{"formula": "Ge2SiN4", "sg": "Cc", "case": "+1.2% biaxial strain in the (001) plane", "xc": "PBE", "computed bandgap [eV]": 2.49}
{"formula": "Pt4Pb7Sb", "sg": "R3", "xc": "PBEsol", "mean atomic volume [Å³/atom]": 24.9}
{"formula": "Hg4Zn4S7Se", "sg": "P3m1", "case": "-4.5% uniaxial strain along [0001], other dimensions held", "xc": "HSE06", "remark": "doubtful: it includes the strain energy of another functional's geometry", "energy relative to the unstrained structure [meV atom⁻¹]": 6.592}
{"formula": "YCd2", "sg": "P6/mmm", "case": "(11-20)-plane biaxial strain: +4.5%", "xc": "PW91", "average DOS within approximately ±0.2 eV of the Fermi level [states/eV per atom]": 0.815, "mean Fermi velocity ⟨v_F⟩ [10⁵ m/s]": 4.797}
{"formula": "TaMoS2Se2", "case": "free-standing 2D crystal", "xc": "PBEsol", "formation energy [eV atom⁻¹]": -0.88}
{"formula": "ScP2S4I", "sg": "P4/mmm", "xc": "r2SCAN", "formation energy [eV atom⁻¹]": -0.50}
{"formula": "ordered Al0.75In0.25P", "sg": "P-43m", "case": "uniaxial strain ε = +1% along [001]", "xc": "PBEsol", "mean atomic volume [Å³/atom]": 21.7}
{"formula": "ordered W0.75Mo0.25Se2", "sg": "Pmm2", "case": "(010)-plane biaxial strain: +3%", "xc": "PBE+D3(BJ)", "cell length a [Å]": 3.379, "unit cell dimension b [Å]": 12.63, "cell length c [Å]": 5.853, "density [g/cc]": 8.505, "⟨d_NN⟩ [Å]": 2.553, "min. Mo–1NN distance [Å]": 2.550}
{"formula": "NbMoTe4", "case": "free-standing 2D crystal", "xc": "PBEsol", "⟨d_NN⟩ [Å]": 2.726, "thickness t measured between outermost atomic centres [Å]": 3.823, "cell length a [Å]": 3.534, "unit cell dimension b [Å]": 6.103, "⟨d_NN⟩ (Nb site, 6-fold coordination) [Å]": 2.775}
{"formula": "HfZrTi2N4", "sg": "Cccm", "xc": "r2SCAN", "formation energy [eV atom⁻¹]": -1.95}
{"formula": "SnSiGe", "sg": "Cm", "case": "(100)-plane biaxial strain: +0.8%", "xc": "SevenNet-l3i5 (machine-learned potential)", "minimum optical phonon frequency ω_min at the Γ point (imaginary modes negative) [1/cm]": 63.93}
{"formula": "HfCr2", "sg": "P6_3/mmc", "xc": "r2SCAN", "cell length a [Å]": 5.019, "cell length c [Å]": 8.057, "density [g/cc]": 10.68, "⟨d_NN⟩ [Å]": 2.618, "experimental value": "a = 5.067, c = 8.237 Å (C14), density = 10.2 g/cm³ (C14)"}
{"formula": "Mg2ZnO3", "sg": "P-3m1", "case": "(0001)-plane biaxial strain: +1.5%", "xc": "rigid-ion Morse (force field)", "energy relative to the unstrained structure [meV atom⁻¹]": 4.559, "⟨σ_∥⟩ (tension positive) [GPa]": 5.074}
{"formula": "rock-salt ZnO", "sg": "Fm-3m", "case": "+4.5% biaxial strain in the (001) plane", "xc": "LDA", "mean atomic volume [Å³/atom]": 9.8, "experimental value": "unstrained ZnO (P63mc): volume = 11.90 Å³/atom (293 K, diffraction)"}
{"formula": "Ta5NbC3", "sg": "Cm", "case": "-3% biaxial strain in (100), no Poisson relaxation", "xc": "PET-MAD-S 1.6 (machine-learned potential)", "energy relative to the unstrained structure [meV atom⁻¹]": 47.98, "⟨σ_∥⟩ (tension positive) [GPa]": -19.53}
{"formula": "Ti6ZnSn", "sg": "P-6m2", "case": "+0.5% biaxial strain in the (11-20) plane", "xc": "PET-OMAD-S (machine-learned potential)", "energy relative to the unstrained structure [meV atom⁻¹]": 0.475, "⟨σ_∥⟩ (tension positive) [GPa]": 0.893}